With r²SCAN, we obtain for WCdAs2 (space group P-6m2) a mean atomic volume of 21.2 Å^3/atom. With r²SCAN+rVV10, we obtain for PtBa2I2 (space group R-3m) a mean atomic volume of 42.0 Å^3/atom. Measurements on V2Mg2BaO8 (I41/acd) find a volume of 12.55 Å³/atom (diffraction). With r²SCAN, we obtain for V2Mg2BaO8 (space group I41/acd) a mean atomic volume of 12.5 Å^3/atom. Calculations on Ta3SnH2 (space group R32) with r²SCAN yield a mean atomic volume of 13.2 Å^3/atom. Experiment gives AlAs (F-43m) a volume of 22.67 Å³/atom (diffraction). With r²SCAN, we obtain for NiAs-type AlAs (space group P63/mmc) a mean atomic volume of 18.1 Å^3/atom. With r²SCAN, we obtain for AlLiS2 (space group R-3m) a mean atomic volume of 15.9 Å^3/atom. Calculations on ZnMgGeSe4 (space group I-4) with r²SCAN+rVV10 yield a mean atomic volume of 25.5 Å^3/atom. With r²SCAN, we obtain for Zr5Cu3Te12 (space group P2/m) a mean atomic volume of 30.0 Å^3/atom. Calculations on YSr2N2 (space group P-3m1) with GGA-PBEsol yield a mean atomic volume of 21.7 Å^3/atom. With r²SCAN, we obtain for NaMgCd3P3 (space group Cm) a mean atomic volume of 22.4 Å^3/atom. Calculations on KCaBe4As4 (space group Cmmm) with r²SCAN yield a mean atomic volume of 18.1 Å^3/atom. Calculations on CuRbS (space group Cmcm) with r²SCAN+rVV10 yield a mean atomic volume of 32.0 Å^3/atom. With r²SCAN, we obtain for PbTiHf2 (space group I4/mmm) a mean atomic volume of 21.2 Å^3/atom. Calculations on LiHF2 (space group Pmn21) with HSE yield a mean atomic volume of 9.9 Å^3/atom. Calculations on PbRbCl3 (space group R3c) with r²SCAN+rVV10 yield a mean atomic volume of 33.5 Å^3/atom. With r²SCAN, we obtain for GaZn4Ca5 (space group P4/mmm) a mean atomic volume of 24.4 Å^3/atom. With r²SCAN+rVV10, we obtain for Sr(ClO3)2 (space group Fdd2) a mean atomic volume of 14.7 Å^3/atom. Calculations on LiTl2YF6 (space group Fm-3m) with r²SCAN+rVV10 yield a mean atomic volume of 15.1 Å^3/atom. Calculations on Sn2MgCaO6 (space group R3) with r²SCAN yield a mean atomic volume of 12.2 Å^3/atom. Calculations on ZrCu2Cl6 (space group C2/m) with r²SCAN+rVV10 yield a mean atomic volume of 23.2 Å^3/atom. Experiment gives CuTe (Pmmn) a volume of 21.37 Å³/atom (diffraction). Calculations on CuTe (space group P63/mmc) with r²SCAN+rVV10 yield a mean atomic volume of 20.2 Å^3/atom. Calculations on MgY2Se4 (space group P2/m) with r²SCAN+rVV10 yield a mean atomic volume of 25.7 Å^3/atom. With r²SCAN, we obtain for Bi2PbY3Li3 (space group P-6m2) a mean atomic volume of 24.1 Å^3/atom. With r²SCAN+rVV10, we obtain for Ag2TeBr6 (space group R-3) a mean atomic volume of 29.0 Å^3/atom. With r²SCAN, we obtain for ScMo2C3 (space group Immm) a mean atomic volume of 10.7 Å^3/atom. With r²SCAN, we obtain for MoRbO3F (space group Cm) a mean atomic volume of 16.2 Å^3/atom. With r²SCAN, we obtain for PbTlPd3S2 (space group R-3m) a mean atomic volume of 20.5 Å^3/atom. Calculations on InCa3As3 (space group Pnma) with BEEF-vdW yield a mean atomic volume of 26.9 Å^3/atom. Calculations on LiInHfBr6 (space group R3) with r²SCAN yield a mean atomic volume of 32.4 Å^3/atom. With r²SCAN, we obtain for Bi2MgBa (space group I4/mmm) a mean atomic volume of 34.7 Å^3/atom. With r²SCAN+rVV10, we obtain for CdLi4P2 (space group Pmm2) a mean atomic volume of 15.6 Å^3/atom. Calculations on OsNbB2 (space group Amm2) with r²SCAN yield a mean atomic volume of 10.6 Å^3/atom.